DFT results

1. HO2Rh (P213): r2SCAN+rVV10 volume per atom 7.7 Å³/atom
2. FeNbV2O8 (P2/m): r2SCAN+U volume per atom 10.6 Å³/atom
3. Sr2HgNi2O5 (P-3m1): r2SCAN+U volume per atom 15.9 Å³/atom
4. CrNiRh (P4/mmm): r2SCAN meta-GGA volume per atom 12.5 Å³/atom
5. BaH2O4 (P-1): r2SCAN meta-GGA volume per atom 11.7 Å³/atom
6. KCdAs (P63/mmc): HSEsol volume per atom 29.1 Å³/atom
7. Be2Os3Si4 (Fddd): r2SCAN meta-GGA volume per atom 12.0 Å³/atom
8. ZrMn6Fe2Sn4 (P6/mmm): r2SCAN meta-GGA volume per atom 17.6 Å³/atom
9. CrN2Ti (R-3m): DFT (PBE) volume per atom 9.2 Å³/atom
10. BaIrGe3 (I4mm): r2SCAN meta-GGA volume per atom 21.3 Å³/atom
11. Ba2MnO6Ru (R-3m): r2SCAN meta-GGA volume per atom 13.7 Å³/atom
12. Mn3Fe2F12 (P2/c): r2SCAN+U volume per atom 12.5 Å³/atom
13. ClNTh (P4/nmm): HSE06+D3 volume per atom 18.6 Å³/atom
14. MgAl2S4 (R-3m): r2SCAN meta-GGA volume per atom 21.1 Å³/atom; vs measured: MgAl2S4 (Pnma): volume 19.10 Å³/atom (diffraction)
15. As3Ba2Cd2 (C2/m): HSEsol volume per atom 28.1 Å³/atom; vs measured: volume 28.50 Å³/atom (170 K, diffraction)
16. Cr3F9K2 (Amm2): r2SCAN+U volume per atom 14.4 Å³/atom